Calculated properties

| Formula | Space group | measured | Functional | Cell volume per atom [A^3/atom] |
|---|---|---|---|---|
| LiDy3C | No. 221 | - | r²SCAN+rVV10 | 24.2 |
| YCuS2 | No. 14 | YCuS2 (Pnma): volume = 21.06 Å³/atom (diffraction) | GGA-PBE | 18.8 |
| Rb2MgCoF6 | No. 123 | - | r²SCAN+U | 13.7 |
| PH3 | No. 160 | - | r²SCAN+D4 | 15.9 |
| NaCaSb | No. 62 | - | r²SCAN+rVV10 | 28.7 |
| AgNiF6 | No. 2 | - | r²SCAN+U | 12.1 |
| MgRhAs | P63/mmc | - | r²SCAN | 16.0 |
| (C6H2O2Cl2)(Br2) | P-1 | - | r²SCAN+D4 | 17.1 |
| KOsO3 | R-3 | - | r²SCAN | 14.8 |
| NiVO3 | Pnma | - | r²SCAN+rVV10 | 9.8 |
| K2As3 | No. 69 | - | r²SCAN+rVV10 | 30.8 |
| Sr2FeRuO6 | No. 2 | - | r²SCAN | 12.3 |
| BaSrAu4O4 | No. 119 | - | r²SCAN+rVV10 | 17.9 |
| Rb2SnBi2 | Ibam | - | GGA-PBE | 47.7 |
| Sr6Ni2O9 | No. 87 | - | r²SCAN+U | 15.3 |
| K2S3 | No. 36 | volume = 27.08 Å³/atom (diffraction) | r²SCAN | 27.3 |